DFT results

NbRuB3 (space group Cmcm, #63); DFT-PBEsol; volume 9 Å³ per atom
melilite-type Y2Be2SiO7; DFT-r2SCAN; volume 11 Å³ per atom; vs lab value: volume 10.50 Å³/atom (diffraction)
Y2CuO2 (space group I4/mmm, #139); DFT-PBEsol; volume 17 Å³ per atom
NaSn2F5 (space group Ccce); r2SCAN+rVV10; volume 16 Å³ per atom; vs lab value: NaSn2F5 (P42/nbc): volume 17.40 Å³/atom (diffraction)
LaBeSi3 (space group I4mm, #107); DFT-r2SCAN; volume 18 Å³ per atom
RbPd2Se3 (space group P-3m1, #164); optB86b-vdW; volume 27 Å³ per atom
TiTc3 (space group Fm-3m, #225); DFT-PBE; volume 15 Å³ per atom
LaGaF6 (space group R-3, #148), non-spin-polarized; r2SCAN+U; volume 12 Å³ per atom
MgCdIn (space group P4mm, #99); DFT-r2SCAN; volume 23 Å³ per atom
Li2CaIr2 (space group I4/mmm, #139); DFT-r2SCAN; volume 18 Å³ per atom
TiGe2O6 (space group Cmmm, #65); DFT-r2SCAN; volume 10 Å³ per atom
Na7CdPb (space group F222, #22); DFT-r2SCAN; volume 34 Å³ per atom
NaNbN2 (space group Pna21); r2SCAN+rVV10; volume 15 Å³ per atom
HgIn2NbF6 (space group R-3); r2SCAN+rVV10; volume 18 Å³ per atom
ThCu2Sb2 (space group P-3m1, #164); DFT-r2SCAN; volume 24 Å³ per atom
AcS3 (space group P63/m, #176), non-spin-polarized; DFT-r2SCAN; volume 40 Å³ per atom
NiAs-type nickel(II) telluride (space group P63/mmc, #194); r2SCAN+rVV10; volume 18 Å³ per atom; vs lab value: volume 18.45 Å³/atom (diffraction)
Ta2O5 (space group I41/amd); DFT-PBEsol; volume 14 Å³ per atom; vs lab value: Ta2O5 (Pmmm): volume 12.73 Å³/atom (diffraction)
La2CCl2 (space group P-3m1, #164); r2SCAN+D4; volume 26 Å³ per atom
Mn2SeS (space group R-3m, #166); r2SCAN+rVV10; volume 18 Å³ per atom
rock-salt ThC (space group Fm-3m); vdW-DF3-opt2; volume 19 Å³ per atom
CaOsAsF (space group P4/nmm, #129); DFT-r2SCAN; volume 17 Å³ per atom
2H-PbI2 (space group P-3m1); DFT-r2SCAN; volume 45 Å³ per atom; vs lab value: volume 41.79 Å³/atom (diffraction)
CdO (space group Fm-3m); DFT-r2SCAN; volume 13 Å³ per atom; vs lab value: volume 12.94 Å³/atom (diffraction)